DFT results

Calculations on Cs2AgNbSe4 (Fddd, orthorhombic) with r²SCAN+rVV10 yield a volume of 34.5 Å³/atom. As measured, it has a volume of 34.89 Å³/atom (diffraction). Calculations on MnAu2Zn (Fm-3m, cubic) with DFT (PBE) yield a volume of 16.3 Å³/atom.